CsCN in Pmmn
functional: MACE-MPA-0 (machine-learned potential)
remark: without LO-TO splitting
highest-frequency Γ mode without LO–TO splitting: 2119 cm^-1

ordered Ba3Mg0.5Hg0.5 in I4/mmm
functional: DFT (PBEsol)
remark: without LO-TO splitting
highest-frequency Γ mode without LO–TO splitting: 163 cm^-1

ScAlO3 in P21/m
functional: r2SCAN+D3(BJ)
remark: without LO-TO splitting
highest-frequency Γ mode without LO–TO splitting: 821 cm^-1

GaInIr2Fe2Hf2 in P-4m2
functional: PET-OMat-S (machine-learned potential)
remark: without LO-TO splitting
highest-frequency Γ mode without LO–TO splitting: 229 cm^-1

CuIr3 in I4/mmm
functional: DFT (PBEsol)
remark: without LO-TO splitting
highest-frequency Γ mode without LO–TO splitting: 222 cm^-1

Ni2CoRu in Imm2
functional: PET-OMat-S (machine-learned potential)
remark: without LO-TO splitting
highest-frequency Γ mode without LO–TO splitting: 280 cm^-1

LaPt5As in P4/mmm
functional: DFT (PBEsol)
remark: without LO-TO splitting
highest-frequency Γ mode without LO–TO splitting: 229 cm^-1

V2NbP in Cmcm
functional: PET-OMat-S (machine-learned potential)
remark: without LO-TO splitting
highest-frequency Γ mode without LO–TO splitting: 453 cm^-1

Pt8TaZr in Cmmm
functional: MACE-MPA-0 (machine-learned potential)
remark: without LO-TO splitting
highest-frequency Γ mode without LO–TO splitting: 206 cm^-1

Pt4Au3Sn in I4/mmm
functional: DFT (PBEsol)
remark: without LO-TO splitting
highest-frequency Γ mode without LO–TO splitting: 176 cm^-1

C20F18N4 in P-1
functional: PET-MAD-S 1.6+D3(BJ) (machine-learned potential)
remark: without LO-TO splitting
highest-frequency Γ mode without LO–TO splitting: 1702 cm^-1

C9H10As2 in P21
functional: rVV10
remark: without LO-TO splitting
highest-frequency Γ mode without LO–TO splitting: 3112 cm^-1

BiNiPd6 in P4/mmm
functional: DFT (LDA)
remark: without LO-TO splitting
highest-frequency Γ mode without LO–TO splitting: 229 cm^-1

Al8Ga4PtAgLa2 in I4/mmm
functional: DFT (PBEsol)
remark: without LO-TO splitting
highest-frequency Γ mode without LO–TO splitting: 355 cm^-1

Ta4B3P in R-3m
functional: DFT (PBEsol)
remark: without LO-TO splitting
highest-frequency Γ mode without LO–TO splitting: 666 cm^-1

CO2 (carbon dioxide) in P42/mnm, at 2 gigapascals
functional: PBEsol+D3
remark: without LO-TO splitting
highest-frequency Γ mode without LO–TO splitting: 2341 cm^-1
measured: CO2 (alpha-CO2 (cubic), Pa-3): highest zone-centre phonon = 2344 cm⁻¹ (film, 65 K, infrared transmission spectroscopy)